{"formula": "TiSiC2", "sg": "P3m1, #156", "case": "C-site As (site 6 of 6), 1 out of 24", "xc": "HSE06+D3(BJ)", "remark": "doubtful", "net spin magnetization integrated over the cell [μB]": 0.500, "maximum atom-resolved spin moment [μB]": 0.086}
{"formula": "InGaAl2N4", "sg": "Cm", "case": "(010) surface, 8.1 Å film", "xc": "DFT-LDA", "electron affinity (EA) [eV]": 4.27}
{"formula": "Li4PtPdGa2", "sg": "R3m", "case": "neutral Ga-on-Pt antisite, 32-atom cell", "xc": "DFT-LDA", "mean density of states in a window of roughly ±0.4 eV centred on E_F [states/eV per atom]": 0.329}
{"formula": "ordered Sn0.5Si0.5O2", "sg": "P21/c, #14", "xc": "MACE-MPA-0 (machine-learned potential)", "atomic volume [Å^3/atom]": 10.1}
{"formula": "orthorhombic NiGe", "sg": "Pnma", "case": "(100) surface, 8.1 Å film", "xc": "GGA-PBE", "surface energy γ [J/m2]": 1.69}
{"formula": "Cd5HgSe3Te3", "sg": "Cm", "xc": "GGA-PBEsol", "E_form [eV per atom]": -0.41}
{"formula": "Cd2MgZnSe4", "sg": "Pm", "xc": "HSE06@PBE", "computed VBM–CBM gap [eV]": 2.05}
{"formula": "RuSrBaO4", "sg": "I4mm, #107", "xc": "DFT-LDA", "cell length a [Å]": 3.860, "c-axis lattice parameter [Å]": 12.95, "theoretical density [g/cm^3]": 6.712, "nearest-neighbor distance averaged over all atoms [Å]": 2.136, "average distance between Ru and its 6 nearest neighbours [Å]": 1.971}
{"formula": "TiCrH", "sg": "Amm2", "case": "(010) surface, 6.4 Å film", "xc": "PW91", "remark": "doubtful: it includes the strain energy of another functional's geometry", "surface energy γ [J/m2]": 2.17}
{"formula": "PdZnAl", "sg": "F-43m", "case": "(110) surface, 6.2 Å film", "xc": "GGA-PBEsol", "surface energy γ [J/m2]": 1.18}
{"formula": "SnGe2Se3", "sg": "P3m1", "case": "(11-20) surface, 4.0 Å film", "xc": "AM05", "computed minimum vertical band gap [eV]": 1.375}
{"formula": "WMoS4", "sg": "Pmma", "case": "sheet, 2 layers", "xc": "WC", "computed VBM–CBM gap [eV]": 1.24, "observed": "WMoS4 (alloy, P63/mmc): optical gap 1.87 eV (1 layer, reflectance contrast at room temperature)"}
{"formula": "(10-10) delta′-NbN surface", "case": "thickness t = 12.8 Å", "xc": "DFT-LDA", "remark": "doubtful: it includes the strain energy of another functional's geometry", "surface energy γ [J/m2]": 2.79}
{"formula": "W", "case": "neutral C at an interstitial site, pure-element reservoirs, 32-atom supercell", "xc": "GGA-PBE", "ΔE_f [eV]": 1.99}
{"formula": "Ba2CaIrO6", "sg": "Fm-3m", "xc": "GGA-PBE", "remark": "not the ground state", "near-E_F spin polarization [%]": 8.07}
{"formula": "GeSi2N4", "sg": "Imma", "case": "S substituting for N (next to 1 Ge and 3 Si), 1 in 16", "xc": "SevenNet-l3i5 (machine-learned potential)", "substitution energy E_sub [eV]": 3.05}
{"formula": "TiZrS3Se", "sg": "P3m1, #156", "case": "Zr-site Sb, 1 out of 4", "xc": "DFT-LDA", "remark": "doubtful: it includes the strain energy of another functional's geometry", "substitution energy E_sub [eV]": 4.77}
{"formula": "K3Au3Sb2", "sg": "R-3m", "case": "Ba substituting for K (14-fold site), 1 in 12", "xc": "MACE-MPA-0 (machine-learned potential)", "substitution energy E_sub [eV]": -0.79}
{"formula": "(11-20) Co2Fe surface", "sg": "P-6m2, #187", "case": "thickness t = 7.3 Å", "xc": "GGA-PBEsol", "magnetic moment per atom [μB per atom]": 2.06}
{"formula": "ordered In0.5Ga0.5Se", "sg": "R3m, #160", "case": "two-dimensional structure, 4-layer slab", "xc": "rVV10", "energy of cleavage [J/m2]": 0.34}
{"formula": "CdO", "sg": "Fm-3m", "case": "(001) surface, 7.2 Å film", "xc": "GGA-PBE", "remark": "doubtful", "vacuum work function [eV]": 4.95}
{"formula": "(110) B2 KCl surface", "sg": "Pm-3m, #221", "case": "thickness t = 10.8 Å", "xc": "GGA-PBE", "E_vac − E_VBM [eV]": 5.57, "observed": "KCl (phase not stated): ionisation energy 8.6 eV (valence band below vacuum level, electron absorption)"}
{"formula": "(10-10) RhLiRb2Cl6 surface", "sg": "P-3m1, #164", "case": "thickness t = 6.0 Å", "xc": "GGA-PBEsol", "nearest-neighbor distance averaged over all atoms [Å]": 2.538, "film thickness (nucleus to nucleus) [Å]": 3.747, "minimum interatomic distance [Å]": 2.346}
{"formula": "GeTe", "case": "two-dimensional structure", "xc": "PBE0@PBE", "E_vac − E_VBM [eV]": 4.77}
{"formula": "(110) CuLa2Si surface", "sg": "P4/mmm, #123", "case": "thickness t = 7.7 Å", "xc": "GGA-PBE", "nearest-neighbor distance averaged over all atoms [Å]": 3.058, "film thickness (nucleus to nucleus) [Å]": 5.616, "minimum interatomic distance [Å]": 2.977}
{"formula": "SiCO4", "sg": "C2221, #20", "xc": "PBE+D3(BJ)", "computed largest spacing between adjacent energy levels near the Fermi level [eV]": 6.504, "computed energy separation between the highest filled and lowest empty states [eV]": 6.504}
{"formula": "(100) In3AsSb2 surface", "sg": "I-4m2, #119", "case": "thickness t = 4.5 Å", "xc": "DFT-LDA", "electron affinity (EA) [eV]": 4.19}
{"formula": "(010) VNbO5 surface", "sg": "Cm, #8", "case": "thickness t = 7.4 Å", "xc": "GGA-PBEsol", "electron affinity (EA) [eV]": 5.07}
{"formula": "ordered Ga0.5Al0.5N", "sg": "R3m, #160", "case": "N-site C (next to 1 Al and 3 Ga), 1 out of 14", "xc": "GGA-PBEsol", "remark": "doubtful: the moment doesn't fit the electron count, so bands are partly filled on this k-mesh", "net spin magnetization integrated over the cell [μB]": 0.812, "maximum atom-resolved spin moment [μB]": 0.109}
{"formula": "Cd2AsCl", "sg": "P3m1", "case": "(11-20) surface, 4.4 Å film", "xc": "HSE", "E_vac − E_VBM [eV]": 5.96}
{"formula": "TaSiC2", "sg": "P63mc, #186", "xc": "MACE-MPA-0 (machine-learned potential)", "remark": "without LO-TO splitting", "maximum zone-center phonon frequency (no LO-TO splitting) [1/cm]": 621}
{"formula": "Al2AgNiRu", "sg": "I4mm, #107", "case": "neutral Ni-on-Ru antisite, pure-element reservoirs, 25-atom supercell", "xc": "r²SCAN", "remark": "doubtful: it includes the strain energy of another functional's geometry", "ΔE_f [eV]": -0.25}